Simulation summary

At the GGA-PBE level, GeSi3 (P3m1) shows a hole mass (harmonic mean over directions) of 0.195 m_e.
At the GGA-PBE level, In4GaSb5 (Cm) ((001)-plane biaxial strain: -1.2%) shows a mean in-plane stress, positive in tension of -0.819 GPa.
At the GGA-PBEsol level, LiNbSO (Pmm2) shows a calculated band gap of 0.00 eV.
At the AM05 level, CsLiMoO4 (F-43m) shows a bulk modulus of 36 GPa.
At the r²SCAN+rVV10 level, Sn2CdO3 (Cmm2) shows a density of states within about 0.4 eV of the Fermi level of 0.059 states/eV per atom.
At the PET-OMat-S (machine-learned potential) level, Cu2ZnZrS4 (I-42m) shows a volume of 20.2 Å³/atom.
At the GGA-PBE level, hcp Y (P63/mmc) shows a density of states within about 0.2 eV of the Fermi level of 1.998 states/eV per atom and a mean Fermi velocity of 2.671 10⁵ m/s.
At the TPSS level, AgInSn2 (P-6m2) (uniaxial [11-20] strain of -3%) shows a uniaxial stress, positive in tension of -0.098 GPa.
According to PET-OMat-S+D3(BJ) (machine-learned potential), HfTi2VO8 (Pm) (uniaxial [100] strain of +2.4%) has an energy relative to the unstrained cell of 3.028 meV/atom and a uniaxial stress, positive in tension of 3.829 GPa.
At the GGA-PBE level, Ag2CdPb (Pmm2) shows a bulk modulus of 54 GPa.
At the GGA-PBEsol level, ThSb2 (P4/nmm) shows a volume of 28.6 Å³/atom. As measured, ThSb2 (P4/nmm) has a volume of 28.97 Å³/atom (diffraction).
According to MS2, AgCuAl (P3m1) (at 3 GPa) has a density of states within about 0.2 eV of the Fermi level of 0.299 states/eV per atom and a mean Fermi velocity of 9.272 10⁵ m/s.